Simulation summary

Calculations on Pb₃ZrTi₂O₉ (P4mm) (uniaxial ε_[110] = +3%, ε⊥ = 0) with DFT (PBE) yield a calculated band gap of 1.9 eV.
Calculations on MoReSe₃Te (P3m1) (at 6 gigapascals) with LDA (VWN) yield a density of states within about 0.2 eV of the Fermi level of 0.590 states/eV per atom and a largest spin moment on one atom of 0.000 μB.
With DFT-LDA, we obtain for CaGe (Cmcm) a volume of 23 Å³ per atom.
Calculations on Al₂PSb (R3m) (at 2 gigapascals) with MACE-MPA-0 (machine-learned potential) yield a lowest optical phonon at the zone centre (negative if imaginary) of 75.46 cm⁻¹.
Calculations on BiTaSe₄ (I4₁/a) with DFT-LDA (remark: doubtful: it includes the strain energy of another functional's geometry) yield a formation energy of -0.3 eV per atom.
With PBE+U, we obtain for K₆Mn₂O₅ (P4₂/mnm) a lattice constant a of 6.834 Å and a lattice constant c of 12.29 Å.
With DFT (r2SCAN), we obtain for ScCd4 (I4/m) a density of states at the Fermi level of 0.469 states/eV per atom.
With r2SCAN+D3(BJ), we obtain for H₄SnN₂F₂ (C2/m) a shortest distance from Sn to its first shell of neighbours of 2.021 Å and a longest distance from Sn to its first shell of neighbours of 2.150 Å.
With DFT (PBE), we obtain for an atomically thin sheet of GaAsP₂ (-0.75% uniaxial strain along the shortest lattice vector) an energy relative to the unstrained cell of 0.488 meV/atom and a uniaxial stress, positive in tension of -0.585 N/m.
Calculations on VRhCd₂ (Fm-3m) with DFT (r2SCAN) (remark: doubtful: it includes the strain energy of another functional's geometry) yield a formation energy of 0.3 eV per atom.
With DFT (PBE), we obtain for GeSiO₄ (C222₁) ([001] axis strained uniaxially by -1%) (remark: doubtful) a mean distance to the nearest neighbour of 1.655 Å.
Calculations on GaAl3N4 (P3m1) with HSE06@PBE yield a calculated smallest direct gap of 4.711 eV. Experimentally, Al0.75Ga0.25N (alloy, wurtzite, P63mc) has a band gap of 5.25 eV (film, 300 K, deep-UV photoluminescence).
Calculations on HgGeSe₂ (Pmn2₁) (ε_biax = +2.4% in the (001) plane, all other strains zero) with DFT (PBE) (remark: doubtful: it relaxed to a cell whose proportions differ from the given one's by over 8%) yield an electron effective mass of 0.38 electron masses.
Calculations on Hf₉Zr (P-6m2) with DFT (PBEsol) yield a lattice constant a of 3.161 Å, a lattice constant c of 25.00 Å, a density of 13.03 g/cm³ and a mean distance to the nearest neighbour of 3.088 Å.
With GFN1-xTB (tight binding), we obtain for Pb₄SSeTe₂ (Fmmm) a bulk modulus of 99 GPa.
Calculations on Li₄Rh₂ZnPb (R3m) with DFT (PBEsol) yield a lattice constant a of 4.338 Å, a lattice constant c of 21.19 Å, a density of 7.302 g/cm³ and a mean distance to the nearest neighbour of 2.552 Å.